Simulation summary

Calculations on α-silicon nitride (P31c, trigonal) with DFT (LDA) yield a calculated energy gap of 4.5 eV. Measurements on it find an optical gap of 5.6 eV (powder, diffuse reflectance edge).

With DFT (PBE), we obtain for ordered In<sub>0.25</sub>Al<sub>0.75</sub>Sb (Amm2, orthorhombic) a lattice parameter a of 4.476 Å, a b lattice parameter of 8.958 Å, a c of 12.64 Å, a theoretical density of 4.475 g/cm3, a ⟨d<sub>NN</sub>⟩ of 2.715 Å and a d<sub>min</sub>(Sb–first shell) of 2.681 Å.

With rigid-ion Morse (force field), we obtain for GeSi<sub>2</sub>O<sub>6</sub> (C2, monoclinic) (biaxially strained by +0.8% in the (100) plane) an atomic volume of 14 A^3/atom.

Calculations on MgAl<sub>2</sub> (Fmmm, orthorhombic) with DFT (PBE) yield a calculated energy gap of 0.0 eV.

With PET-MAD-S 1.6+D3(BJ) (machine-learned potential), we obtain for Ca2H2ClBr (P4mm) (-3% biaxial strain in the (001) plane) a strain energy of 7.417 meV/atom and a ⟨σ<sub>∥</sub>⟩ (tension positive) of -2.363 GPa.

With DFT (PBEsol), we obtain for MgCdZnO3 (P3m1) (-1% biaxial strain in the (11-20) plane) a strain energy of 2.001 meV/atom and a ⟨σ<sub>∥</sub>⟩ (tension positive) of -2.833 GPa.

With DFT (PBEsol), we obtain for ordered In<sub>0.5</sub>Al<sub>0.5</sub>As<sub>0.5</sub>Sb<sub>0.5</sub> (Pmm2, orthorhombic) (at the lattice parameters of GaAlAsSb) (remark: without LO-TO splitting) a top zone-centre optical mode of 364 cm⁻¹.

With PET-OMAD-S (machine-learned potential), we obtain for Sn8SiC (Imm2) (remark: without LO-TO splitting) a top zone-centre optical mode of 385 cm⁻¹.